{"compound": "Zr2MoN3", "space_group": "Immm", "method": "TPSS", "calculated band gap [eV]": 0.00}
{"compound": "Hf3ZrS3Se5", "space_group": "P3m1", "system": "(0001) biaxial strain, ε = +3.6%", "method": "PET-OMAD-S+D3(BJ) (machine-learned potential)", "volume [Å³/atom]": 22.7}
{"compound": "Ti2RuFeO6", "space_group": "R3", "method": "PET-MAD-S 1.6 (machine-learned potential)", "volume [Å³/atom]": 9.8}
{"compound": "In2GaAs3", "space_group": "Imm2", "system": "in the unit cell of In2GaSb3", "method": "PET-OMAD-S (machine-learned potential)", "lowest optical phonon at the zone centre (negative if imaginary) [cm⁻¹]": 59.89}
{"compound": "KSc2AgO4", "space_group": "C2/m", "method": "GGA-PBEsol", "mean electron mass [m_e]": 0.54}
{"compound": "PtSe2 (platinum diselenide)", "system": "two-dimensional (2D) nanosheet, uniaxial strain εyy = -1.2%, y in-plane and ⊥ shortest lattice vector", "method": "GGA-PBEsol", "remark": "doubtful: the k-points may have missed a band edge, or a crossing of bands", "electron affinity [eV]": 4.32}
{"compound": "Ba2OBr2", "space_group": "Ibam", "system": "on the lattice of Ba2OI2", "method": "PBE0@PBE", "calculated band gap [eV]": 5.39}
{"compound": "BaCu2PBr", "space_group": "I4mm", "system": "(001) biaxial strain, ε = +3%", "method": "PET-OMAD-S (machine-learned potential)", "volume [Å³/atom]": 23.5}
{"compound": "CdPb3Cu2O6", "space_group": "P4mm", "system": "in the unit cell of CdSn3Cu2O6", "method": "r²SCAN", "remark": "doubtful", "largest spin moment on one atom [μB]": 0.249}
{"compound": "zinc blende ZnSe", "space_group": "F-43m", "experimental value": "band gap = 2.58 eV (298 K, direct)", "method": "GW (G0W0 from PBEsol)", "calculated band gap [eV]": 2.31}
{"compound": "Al4NPAs2", "space_group": "I-4", "method": "r²SCAN", "energy of formation [eV/atom]": -0.78}
{"compound": "AlN", "space_group": "F-43m", "experimental value": "band gap = 5.34 eV (zincblende)", "method": "r²SCAN", "calculated band gap [eV]": 3.94}
{"compound": "Cd3HgZn2S6", "space_group": "Cm", "method": "r²SCAN", "lattice constant a [Å]": 15.01, "lattice constant b [Å]": 4.028, "lattice constant c [Å]": 9.680, "density [g/cm³]": 5.076, "mean distance to the nearest neighbour [Å]": 2.422, "β of the conventional cell [°]": 105.7}
{"compound": "cubic barium zirconate", "experimental value": "volume = 14.73 Å³/atom (diffraction)", "method": "MACE-MPA-0+D3(BJ) (machine-learned potential)", "volume [Å³/atom]": 15.2}
{"compound": "HgCdSe2", "space_group": "P3m1", "system": "pressure: 3 GPa", "method": "HSE", "calculated band gap [eV]": 0.31}
{"compound": "Cd7S5Se2", "space_group": "R3m", "method": "MACE-MPA-0 (machine-learned potential)", "bulk modulus [GPa]": 47}